Calculated properties

We ran TM on tetragonal intermetallic Cr2Mn3Al (P4/mmm, #123) (+1.5% biaxial strain parallel to (100)) and found that its mean density of states in a window of roughly ±0.2 eV centred on EF is 0.583 states/eV per atom and its average in-plane stress (σxx + σyy)/2 (tensile > 0) is 8.980 GPa. When Ca2LiIn3Al4 (P-4m2) is calculated with r2SCAN, the enthalpy of formation is -0.26 eV/atom. We ran PBEsol on SrCu3InTe4 (Ama2) and found that its calculated bandgap is 0.55 eV. When C10H14O4Pt (P-1) (at 3 GPa) is calculated with rVV10, the cell volume per atom is 8.0 Å^3/atom. When C10H14O4Pt (P-1) at ambient pressure is measured, the volume is 9.54 Å³/atom (200 K, diffraction). When tetragonal intermetallic CoNi2Ga (P4/mmm, #123) (-1% biaxial strain parallel to (001)) is calculated with AM05, the mean density of states in a window of roughly ±0.2 eV centred on EF is 1.075 states/eV per atom, the average electron speed at the Fermi level is 2.137 10⁵ m/s, the spin polarization near the Fermi level is -62.76 %, the maximum local spin moment is 1.146 μB, the total energy per atom referenced to zero strain is 1.796 meV atom⁻¹ and the average in-plane stress (σxx + σyy)/2 (tensile > 0) is -2.504 GPa. When RaZn2P2 (P-3m1) is calculated with TM, the enthalpy of formation is -0.55 eV/atom. When CdZn4S3Te2 (Imm2) is calculated with SCAN, the CBM effective mass is 0.14 m₀. When Mg5MnS6 (C2/m) is calculated with PET-OMat-S (machine-learned potential), the bulk elastic modulus is 68 GPa.